Ta3V3N10 (No. 38) by PBEsol -> hole eff. mass (directional harmonic avg.) 0.372 m_0
RuCo2PtAl4 (R-3m), (11-20) surface, 6.2 Å film by r2SCAN -> surface energy 2.14 J m-2
Ge4SiC (No. 119), neutral carbon vacancy, 30-atom cell by HISS -> electronic DOS in a window of about ±0.4 eV centered on the Fermi energy 0.171 states/eV per atom
La8Sb5Te (No. 82), lead-for-antimony substitution (site 2 of 2), 1 in 10 by r2SCAN+SOC (remark: doubtful: it includes the strain energy of another functional's geometry) -> substitution energy 1.14 eV
Ti6Cd2P (P-62m) by rMS-RPBEl -> mean atomic volume 17.5 A^3/atom
Ba2CuO3 (No. 71), zinc-for-copper substitution, 1 in 5 by PET-MAD-S 1.6 (machine-learned potential) -> substitution energy -0.91 eV
(100) Ti3CN2 surface (No. 129), 9.0 Å film by HSE06 -> work function 3.24 eV
MoTlOCl4 (No. 5) by MS-PBEl -> hole eff. mass (directional harmonic avg.) 1.138 m_0, largest local magnetic moment (spin contribution) 0.824 Bohr magnetons
Zr2Se3Te (No. 9) by rVV10 -> electronic DOS in a window of about ±0.4 eV centered on the Fermi energy 0.176 states/eV per atom
(10-11) Ru4Ir surface (No. 166), 9.2 Å film by HSE06 -> electronic DOS in a window of about ±0.2 eV centered on the Fermi energy 0.975 states/eV per atom
Co4Cu3 (No. 166) by PBEsol -> enthalpy of formation 0.06 eV/atom
MoPt6Pd (No. 123), gold-for-platinum substitution (next to 4 Pd and 8 Pt), 1 in 24 by r2SCAN -> substitution energy 0.35 eV
(100) Ti2PdSi2 surface (No. 127), 6.2 Å film by r2SCAN+SOC (remark: doubtful: it includes the strain energy of another functional's geometry) -> surface energy 2.12 J m-2
Rb5CuBi2 (No. 166) by r2SCAN -> enthalpy of formation -0.40 eV/atom
Ag2PbGeS4 (No. 40), bromine-for-sulfur substitution (site 3 of 3), 12.5% Br by HISS -> calculated largest energy gap near the Fermi level 1.527 eV, calculated HOMO-LUMO gap 1.527 eV, net magnetic moment of the simulation cell (spin only) 1 Bohr magnetons, largest local magnetic moment (spin contribution) 0.232 Bohr magnetons; vs experiment: undoped Ag2PbGeS4 (Ama2): band gap = 1.82 eV (absorption onset)
chalcopyrite copper indium telluride, antimony-for-indium substitution, 1 in 8 by PET-OMat-S (machine-learned potential) -> substitution energy 1.35 eV